Simulation summary

Compound, Space group, Method, Remark, Mean atomic volume [Å³ per atom], experimental value
GaIn2AlTe4, No. 23, PBEsol, -, 28.1, -
CaGe, Cmcm, SevenNet-0 (machine-learned potential), -, 25.1, -
InGa2Sb3, I-4m2, r²SCAN, -, 30.9, -
K2B2ZrO6, No. 166, PBE, -, 13.4, volume 12.83 Å³/atom (diffraction)
Sn2SiGeO8, I-4, SevenNet-0+D3(BJ) (machine-learned potential), -, 10.3, -
Mn4CdZnS8, No. 216, SevenNet-l3i5 (machine-learned potential), -, 17.5, -
AlScN2, No. 156, PBE, -, 12.6, -
Mn3NiTi2O8, R-3m, rigid-ion Morse (force field), not the ground state, 11.4, -
scheelite-type WPbO4, -, PET-OMat-S (machine-learned potential), -, 15.8, volume 14.91 Å³/atom (diffraction)
GaCsS2-mC16, -, MACE-MPA-0 (machine-learned potential), -, 33.1, volume 30.83 Å³/atom (diffraction)
CdMg2PCl3, No. 123, PBE, -, 21.9, -
WNbO4, No. 65, PET-MAD-S 1.6 (machine-learned potential), -, 11.4, -
Al4AsP3, No. 215, PBE, -, 21.5, -
Sn7C, No. 215, LDA, -, 28.5, -
SiGe, No. 6, PBE, -, 21.9, -
In2AlBO6, R32, MACE-MPA-0 (machine-learned potential), -, 11.7, -
AgCs2SbCl6 double perovskite, -, r²SCAN, -, 30.7, "volume 30.32 Å³/atom (213 K, diffraction)"
In2Cu, No. 12, PBE, -, 21.6, -
Cs2TiCl4Br2, Imm2, PBEsol, -, 30.8, -
Cd2Hg2Se2TeS, No. 35, PBE, -, 30.8, -
CdZnMg6S8, No. 2, PBEsol, doubtful: it relaxed to a cell whose proportions differ from the given one's by over 8%, 17.5, -
rocksalt LaTe, -, PBE, -, 34.1, volume 32.91 Å³/atom (diffraction)
NaCsH2O2, No. 6, PBE, -, 19.8, -
InScO3, No. 161, MACE-MPA-0+D3(BJ) (machine-learned potential), -, 12.4, -
Zn3CdS2SeTe, Cm, r²SCAN, -, 23.9, -
HgCd2SSe2, No. 44, Stillinger-Weber (force field), -, 26.8, -
Ir3Te5Se, No. 8, PBE, -, 23.8, -
MgCd4S4Te, I-4m2, PBE, -, 27.2, -
In8P6AsSb, No. 8, GFN1-xTB (tight binding), -, 27.6, -
Na3BiO4, I-42m, PBE, -, 17.6, Na3BiO4 (P2/c): volume 13.08 Å³/atom (diffraction)
AlIn4PAs4, No. 8, PBE, -, 27.8, -
GaAl4AsP4, I-4, SevenNet-l3i5+D3(BJ) (machine-learned potential), -, 20.7, -